First-principles data

Q: What does LDA give for hexagonal Mn₃Sn?
A: The electronic DOS in a window of about ±0.2 eV centered on the Fermi energy is 0.915 states/eV per atom, the spin polarisation near the Fermi level is -32.89 % and the maximum site-projected spin moment is 3.585 μ_B.
Experiment gives it an ordered moment of 2.54 μB (single crystal, for Mn, single-crystal neutron diffraction at 300 K).

Task: estimate the r2SCAN result for Zr₂Ti₂Mo₃N₇ [#160].
Answer: electronic DOS in a window of about ±0.4 eV centered on the Fermi energy 0.494 states/eV per atom